PET-MAD-S 1.6+D3(BJ) (machine-learned potential) run on ordered Ga0.8Al0.2N (#160) finished: volume = 11.1 Å^3/atom
r²SCAN run on Y2ScCu3O6 (#12) finished: volume = 14.4 Å^3/atom
N12 run on TiSi4TaC6 (#156) finished: volume = 11.0 Å^3/atom
SevenNet-0 (machine-learned potential) run on GaAlB2N4 (#6) finished: volume = 8.4 Å^3/atom
HSE run on cubic SrNbO3 finished: volume = 13.0 Å^3/atom [expt.: SrNbO3 (Pnma): volume = 13.07 Å³/atom (diffraction)]
GGA-PBEsol run on YZrF6 (Fm-3m) finished: volume = 19.4 Å^3/atom
GGA-PBEsol run on ordered Ba2Zn0.75Cd0.25 (#12) finished: volume = 41.0 Å^3/atom
MACE-MPA-0 (machine-learned potential) run on Hf3In2Al (#123) finished: volume = 20.7 Å^3/atom
r²SCAN run on Li3Sc3Ag3Al2Ga (#44), +0.5% biaxial strain in the (001) plane finished: volume = 16.8 Å^3/atom
HSE run on MnNi5 (#10) finished: volume = 11.5 Å^3/atom
DFT-LDA run on Cu2InGaO4 (C2/m) finished: volume = 12.1 Å^3/atom
GGA-PBEsol run on BaSrPH (#186) finished: volume = 27.6 Å^3/atom